Simulation summary

Task: estimate the BEEF-vdW, with its ensemble's spread result for LiF (Fm-3m).
Answer: energy of formation -3.1 eV/atom
Experimentally, it has a formation enthalpy of -613.4 kJ/mol (298 K).

Q: What does r²SCAN give for ferberite (FeWO4) (P2/c)?
A: The computed band gap is 0.5 eV.

Task: estimate the HSEsol result for rock-salt EuTe (Fm-3m).
Answer: static permittivity 12
In experiments on EuTe (Fm-3m), the static permittivity is 8.23.

Q: What does LC-ωPBE give for hexagonal LaBr3 (P63/m) (structure relaxed with r2SCAN+rVV10)?
A: The computed band gap is 9.7 eV.
Measurements on it find a band gap of 5.9 eV.

Task: estimate the rVV10 result for CsSmGeSe4 (P212121).
Answer: lattice constant a 6.827 Å, lattice constant b 7.166 Å and lattice constant c 18.334 Å
Experimentally, it has a = 6.707, b = 7.067, c = 18.334 Å (298 K, diffraction, on the paper's own axes).

Q: What does HSEsol give for SrFe12O19 (P63/mmc)?
A: The computed least direct gap is 2.94 eV.
Measurements on SrFe12O19 (P63/mmc) find a smallest direct gap of 1.7 eV.

Task: estimate the r2SCAN+U, corrected for spin-orbit coupling result for PbFeO(BO3) (Pnma).
Answer: energy of formation -1.9 eV/atom

Q: What does PBE give for cubic BaF2 (Fm-3m)?
A: The lattice constant a is 6.248 Å.
In experiments on it, a = 6.2 Å.